Calculated properties

At the r2SCAN meta-GGA level, Mo₄W₃Nb₂ (space group P3̄m1, no. 164) ((0001) biaxial strain, ε = +1%) shows an out-of-plane strain ε_⊥ for the (0001) orientation of -0.947 %.
According to r2SCAN meta-GGA, Ta5Mo2 (space group R-3m) (remark: doubtful: two programs disagree under PBEsol) has a cell length c of 19.56 angstrom.
According to r2SCAN+D3(BJ), ordered SiS₀.₅Te₀.₅Se (space group Cm, no. 8) has a volume per atom of 29.5 A^3/atom.
According to DFT (PBEsol), MgPbSn2Te4 (space group P2/m) (+4.5% biaxial strain in the (001) plane) has a calculated band gap of 0.00 eV.
According to r2SCAN meta-GGA, TaMo5 (space group P2/m) has a density of states N(E) averaged over approximately E_F ± 0.4 eV of 0.491 states/eV per atom and a highest Γ-point phonon frequency of the simulation cell of 274.3 cm-1.
At the PET-OMAD-S (machine-learned potential) level, Al₃P₂As (space group P3m1, no. 156) shows an elastic modulus C44 of 34.94 GPa, a ν (Hill average) of 0.281, a calculated Vickers hardness (empirical relation) of 6.043 GPa, a polycrystalline longitudinal elastic wave velocity v_l of 6.801 km/s, a transverse acoustic velocity v_T in polycrystalline form of 3.755 km/s and a θ_D from elastic constants of 449.8 K.
According to DFT (PBEsol), KLiCdS2 (space group P3m1) has an incompressibility of 36 GPa.
According to DFT (PBEsol), Al₃AgTi₂ (space group Cmmm, no. 65) has a ΔH_f of -0.37 eV atom⁻¹.
According to Tersoff (force field), 2H-SiC (space group P63mc) (+0.5% uniaxial strain along [11-20]) has an elastic strain energy of 0.394 meV atom⁻¹ and a uniaxial stress (tension positive) of 2.500 GPa.
According to HSE06 hybrid DFT, Ba₄S₃O (space group C2/m, no. 12) (with the lattice vectors of Ra₄S₃O) has a calculated minimum direct band gap of 3.227 eV.
According to DFT (PBEsol), TiMnRhGe (space group F-43m) (+1.6% biaxial strain in the (001) plane, other dimensions held) has a lowest zone-centre optic mode frequency (negative when imaginary) of 198.6 cm-1.
When SiSe2 (Ibam) is measured, the density is 3.65 g/cm³ and a = 5.998, b = 9.669, c = 5.851 Å (diffraction, on the paper's own axes). According to r2SCAN+D3(BJ), orthorhombic silicon(IV) selenide (space group Ibam, no. 72) has a density of 3.683 g cm⁻³, an average nearest-neighbor distance of 2.281 angstrom, a length of lattice vector a of 5.941 angstrom, a cell length c of 5.839 angstrom and an average Se-site bond length (2 nearest neighbors) of 2.281 angstrom.